Calculated properties

## GaZn4Ni5 [P4/m]
PET-OMat-S (machine-learned potential) results
remark: without LO-TO splitting
highest zone-center phonon: 245 cm-1

## SnMg4N4 [P-43m]
PBE results
remark: doubtful: the gap is so narrow that the bands may be inverted
electron effective mass: 0.07 m_e

## WHfN [Cm]
r2SCAN results
density of states within about 0.2 eV of the Fermi level: 0.290 states/eV per atom

## ordered Sr0.5Ca0.5Cd2Bi2 [P2/m]
SevenNet-l3i5 (machine-learned potential) results
formation energy: -0.3 eV/atom

## HfTi7N8 [P2/m], -1.5% biaxial strain in the (100) plane
r2SCAN results
density of states within about 0.4 eV of the Fermi level: 0.388 states/eV per atom
energy relative to the unstrained cell: 8.892 meV/atom
mean in-plane stress, positive in tension: -9.860 GPa

## ordered Mg0.5Cd0.5CaO2 [P3m1]
HSE06@PBE results
theoretical band gap: 2.5 eV

## Sr2N [R-3m], at the lattice parameters of Ba2N
PBE+D3(BJ) results
density of states within about 0.2 eV of the Fermi level: 0.319 states/eV per atom
mean Fermi velocity: 4.824 10⁵ m/s

## low quartz (SiO2)
MACE-MPA-0 (machine-learned potential) results
formation energy: -3.0 eV/atom
measured: formation enthalpy -910.6 kJ/mol, or -3.146 eV/atom (298.15 K, CODATA key value)

## Co5Fe [P-3m1]
PBE results
density: 8.801 g/cm³
mean distance to the nearest neighbour: 2.483 Å
lattice constant a: 2.498 Å
lattice constant c: 12.24 Å
mean distance from the Co site to its 12 nearest neighbours: 2.495 Å

## GaN [R-3m]
PBE results
volume: 13 Å³/atom
measured: GaN (P63mc): volume 11.52 Å³/atom (diffraction)

## ordered In0.2Sc0.6Al0.2N [R3m]
PBE results
hole mass (harmonic mean over directions): 0.607 m_e

## ordered Hf0.25Ti0.75Si [Pm], -2% biaxial strain parallel to (001)
PBEsol results
volume: 15 Å³/atom

## HfTiO4 [C2/m], -1.5% uniaxial strain along [010]
PBEsol results
volume: 13 Å³/atom

## In3GaSe3S [P3m1]
GLLB-SC results
hole mass (harmonic mean over directions): 0.240 m_e

## NiAg [P4/mmm], under uniaxial strain of -2.4% in the [001] direction
PBEsol results
density of states within about 0.2 eV of the Fermi level: 1.421 states/eV per atom
mean Fermi velocity: 2.576 10⁵ m/s
spin polarisation near the Fermi level: -58.81 %
largest spin moment on one atom: 0.299 μB
energy relative to the unstrained cell: 1.651 meV/atom
uniaxial stress, positive in tension: -1.399 GPa

## Mg3SSeTe [P3m1]
PBE results
hole mass (harmonic mean over directions): 0.471 m_e
shear modulus (Hill average): 15.69 GPa
Young's modulus (Hill average): 41.97 GPa
elastic constant C11: 68.42 GPa
elastic constant C12: 31.32 GPa